Computed values

A neutral vacant Zn site in MgZnO2 [#156] (biaxial ε_∥ = +2% on (0001), 36 atoms/cell) was studied in PBEsol, where its theoretical largest energy gap near the Fermi level equals 1.914 eV and its theoretical energy gap between occupied and unoccupied states equals 0.000 eV. In experiments on Mg0.5Zn0.5O (alloy), the band gap is 4.5 eV (film, metastable solid solution).
Within LDA, a neutral H interstitial in epsilon-Ti2N [P42/mnm] (24-atom cell) is found to have a mean density of states in a window of roughly ±0.4 eV centred on E_F of 0.501 states/eV per atom.
Within PBEsol, Pt2Cd3Ga [#224] is found to have a V/N of 20.4 Å³ per atom.
Ta2PdSe6 [C2/m] was studied in r²SCAN+D3(BJ), where its mean interlayer d-spacing equals 6.186 Å.
Within vdW-DF2, a neutral Si self-interstitial in Si3Ge7 [#160] (40 atoms/cell) (remark: doubtful) is found to have a net μ_spin per cell of 0.215 Bohr magnetons and a largest local magnetic moment (spin contribution) of 0.066 Bohr magnetons.
The (110) surface plane of Fe2PtPd [#47] (film thickness 4.3 Å) was studied in PBEsol, where its magnetic moment per atom equals 1.75 μB per atom.
A 2D sheet of YCl [#166] (1-layer-thick film) was studied in LDA (VWN), where its theoretical band gap equals 0.00 eV.
Within WC, TaWMo [#38] is found to have a mean density of states in a window of roughly ±0.2 eV centred on E_F of 0.468 states/eV per atom.
Within PBE+D3(BJ), Sn substituting for Ga in Ga2AlAs3 [Cm] (1 in 10) (remark: doubtful: it includes the strain energy of another functional's geometry) is found to have a substitution energy of 1.36 eV.
Within PBEsol, As on a lattice site in lonsdaleite-type Sn (1 in every 36 substituted) is found to have a substitution energy of 0.46 eV.
A neutral Ge vacancy in ZnGeN2 [R3m] (under -0.8% of biaxial strain in the (0001) plane (on the ordered crystal's own axes), 28-atom cell) was studied in revPBE+D3(BJ) (remark: doubtful: the moment doesn't fit the electron count, so bands are partly filled on this k-mesh), where its net μ_spin per cell equals 1.787 Bohr magnetons and its largest local magnetic moment (spin contribution) equals 1.080 Bohr magnetons.
The (11-20) surface of Ti2CS [P63/mmc] (6.3 Å film) was studied in PBEsol, where its E_surf equals 2.55 J m⁻².
Within WC, the (111) surface of Rh [Fm-3m] (11.1 Å film) (remark: doubtful: it includes the strain energy of another functional's geometry) is found to have an E_surf of 2.41 J m⁻².
Within PBEsol, the (100) surface plane of TiBrCl [#129] (film thickness 4.6 Å) is found to have a largest local magnetic moment (spin contribution) of 1.649 Bohr magnetons.
Substitutional Te on the S site (site 3 of 3) in V2S3Se [#156] (1 in every 12 substituted) was studied in r²SCAN+rVV10, where its mean density of states in a window of roughly ±0.4 eV centred on E_F equals 0.214 states/eV per atom, its spin polarization near E_F equals -24.16 %, its net μ_spin per cell equals 7.569 Bohr magnetons and its largest local magnetic moment (spin contribution) equals 1.043 Bohr magnetons.
The (100) surface plane of Ni2CuSn [#40] (film thickness 6.4 Å) was studied in r²SCAN, where its mean density of states in a window of roughly ±0.2 eV centred on E_F equals 0.609 states/eV per atom.
Hf2CoNiPt2Si4 [#8] was studied in PBE (remark: doubtful: it includes the strain energy of another functional's geometry), where its E_f equals -0.74 eV/atom.
Within PBE+D3(BJ), a neutral interstitial H atom in GeSi2N4 [#122] (28 atoms/cell) is found to have a theoretical largest energy gap near the Fermi level of 2.437 eV and a theoretical energy gap between occupied and unoccupied states of 0.000 eV.
The (11-20) surface plane of NaCrSe2 [#166] (film thickness 7.3 Å) was studied in PBE, where its magnetic moment per atom equals 0.75 μB per atom.
The (001) surface of Pt [Fm-3m] (4.0 Å film) was studied in PBE, where its electron work function equals 5.75 eV. Experimentally, Pt (Fm-3m) has a work function of 5.32 eV (effective work function).
Pb2SSe [R-3m] was studied in HSE03, where its theoretical band gap equals 0.81 eV. When PbS0.5Se0.5 (alloy, Fm-3m) is measured, the band gap is 0.33 eV (300 K).
Within r²SCAN, the (100) surface of Al2NP [P-4m2] (16.0 Å film) is found to have an electron affinity of 3.98 eV.
cubic BaSnO3 [Pm-3m] was studied in rigid-ion Morse (force field), where its V/N equals 14.0 Å³ per atom. Measurements on it find a volume of 13.87 Å³/atom (diffraction).
A neutral Pb vacancy in Pb2ZrTiO6 [P4mm] (30-atom cell) was studied in PBE, where its mean outward relaxation of the nearest neighbours around the defect equals -0.014 Å and its max. displacement of host atoms equals 0.650 Å.